Calculated properties

* SrCa3O4 (Cmmm), carriers: electrons: full matrix elements in PBEsol, on HSE06's bands electron mobility μe (full matrix elements) 58 cm²/Vs
* chalcopyrite lithium gallium telluride: r2SCANh theoretical bandgap 2.6 eV; vs experiment: band gap 2.41 eV
* beta-dicalcium silicate (P2₁/c, #14): r2SCAN, from the elastic constants longitudinal elastic wave velocity of the polycrystalline aggregate 7.44 km/s, transverse elastic wave velocity vt of the polycrystalline material 4.12 km/s, elastic Debye temperature 589 K
* calcite-type vanadium borate: r2SCAN r2SCAN BTE mean free path Λ50 at 50% thermal conductivity accumulation at 300 K 41.1 nm, 4-phonon to total scattering rate ratio for heat-carrying modes (phonon BTE, r2SCAN, 300 K) 3.2 %